Simulation summary

Task: estimate the GW (G₀W₀@PBE) result for LaYO3 (space group P3m1) (at 7.5 GPa).
Answer: theoretical direct band gap 6.212 eV

Q: What does DFT (PBE) give for In2AlN3 (space group P-3m1) (+2.4% uniaxial strain along [11-20])?
A: The theoretical direct band gap is 0.802 eV.

Q: What does DFT (PBEsol) give for Ge3Si3N8 (space group Imm2) (+3% biaxial strain in the (001) plane, other dimensions held)?
A: The theoretical direct band gap is 1.901 eV.

Q: What does B3LYP give for GaP (space group F-43m) (on the lattice of InP)?
A: The theoretical direct band gap is 0.693 eV.
When unstrained GaP (phase not stated) is measured, the smallest direct gap is 2.89 eV (4.2 K).

Task: estimate the rev-vdW-DF2 result for BN (space group P-6m2).
Answer: theoretical direct band gap 4.409 eV
When BN (hexagonal (layered), P63/mmc) is measured, the smallest direct gap is 6.42 eV (film, 300 K, photocurrent excitation spectroscopy).

Q: What does GW (G₀W₀@PBE) give for Ge3SiO8 (space group P2/m) (+0.8% biaxial strain in the (010) plane)?
A: The theoretical direct band gap is 4.205 eV.

Q: What does GW (G₀W₀@PBE) give for 2H-Si (+1.2% uniaxial strain along [1-100])?
A: The theoretical direct band gap is 1.486 eV.
Measurements on unstrained Si (phase not stated) find a smallest direct gap of 3.4 eV (4.2 K, at Γ point).

Task: estimate the HSEsol result for TiNiSi (space group F-43m) (+1.6% uniaxial strain along [111]).
Answer: theoretical direct band gap 1.660 eV

Q: What does HSE06@PBE give for a sheet of Ba2SnGeSe4 (on the lattice of Ba2SnGeS4)?
A: The theoretical direct band gap is 0.311 eV.

Task: estimate the DFT (PBE) result for GaSc4Al2N7 (space group I4mm) (+2.25% biaxial strain in the (110) plane).
Answer: theoretical direct band gap 0.354 eV

Q: What does HSE06@PBE give for Ga2AlAs3 (space group P3m1)?
A: The theoretical direct band gap is 1.238 eV.

Task: estimate the HSEsol result for Sc2GeSiO7 (space group Cm).
Answer: theoretical direct band gap 6.632 eV

Task: estimate the r2SCAN meta-GGA result for Ba2LaSbO6 (space group R-3).
Answer: theoretical direct band gap 4.910 eV

Task: estimate the PBE0@PBE result for WN2 (space group P63/mmc) (-1.2% uniaxial strain along [0001]).
Answer: theoretical direct band gap 2.735 eV

Q: What does DFT-LDA give for SnGeO4 (space group Cmmm) (+4.5% uniaxial strain along [100], other dimensions held)?
A: The theoretical direct band gap is 0.680 eV.

Q: What does DFT (PBE) give for Mg4SeTe3 (space group P4mm)?
A: The theoretical direct band gap is 1.805 eV.

Task: estimate the HSE06@PBE result for xenotime YPO4 (space group I41/amd) (+4.5% shear strain between [100] and [001]).
Answer: theoretical direct band gap 8.041 eV
In the lab, unstrained YPO4 (I41/amd) shows an optical gap of 8.55 eV (powder, 7 K, exciton peak in VUV luminescence excitation spectrum).

Q: What does HSE06 hybrid DFT give for CuSn2SbBr8 (space group P4mm)?
A: The theoretical direct band gap is 1.555 eV.

Task: estimate the PBE0@PBE result for MgO (space group Fm-3m).
Answer: theoretical direct band gap 7.319 eV
In experiments on it, the band gap is 7.7 eV (rock salt).

Task: estimate the HSE06 hybrid DFT result for Ca2SnGeF8 (space group P4mm) (at 2 GPa).
Answer: theoretical direct band gap 4.662 eV

Task: estimate the GW (G₀W₀@PBE) result for Y2OTe2 (space group P-6m2).
Answer: theoretical direct band gap 1.583 eV

Q: What does PW91 give for ZnPbSeTe (space group P3m1)?
A: The theoretical direct band gap is 0.927 eV.

Q: What does DFT (PBE) give for a sheet of InSe?
A: The theoretical direct band gap is 1.848 eV.

Q: What does GW (G₀W₀@LDA) give for Ga2AlPAs2 (space group P3m1) (-1.2% uniaxial strain along [0001])?
A: The theoretical direct band gap is 1.203 eV.

Task: estimate the GFN1-xTB (tight binding) result for W2MoS4Se2 (space group P3m1).
Answer: theoretical direct band gap 1.324 eV

Task: estimate the PBE0@PBE result for alpha-quartz SiO2 (space group P3121) (+1% uniaxial strain along [0001]).
Answer: theoretical direct band gap 8.717 eV
In the lab, unstrained SiO2 (P42/mnm) shows an optical gap of 8.75 eV (single crystal, 290 K, optical absorption threshold).

Task: estimate the HSE06@PBE result for HgZnSn2O6 (space group R3) (+1.2% biaxial strain in the (0001) plane).
Answer: theoretical direct band gap 1.980 eV

Task: estimate the HSE06@PBE result for SnSiGe2O8 (space group P-1) (+0.5% biaxial strain in the (001) plane).
Answer: theoretical direct band gap 3.698 eV

Task: estimate the r2SCAN meta-GGA result for a sheet of Sb6SSe2Te6.
Answer: theoretical direct band gap 0.988 eV

Task: estimate the r2SCAN+D3(BJ) result for SnF4 (space group I4/mmm) (-1.6% biaxial strain in the (001) plane).
Answer: theoretical direct band gap 4.329 eV

Task: estimate the HSE06@PBE result for InGaO3 (space group R3c).
Answer: theoretical direct band gap 3.355 eV
Experimentally, InGaO3 (β-Ga2O3 type, C2/m) has a band gap of 3.3 eV (approximate).

Task: estimate the LAK result for HgZn4S3Se2 (space group R3m).
Answer: theoretical direct band gap 1.672 eV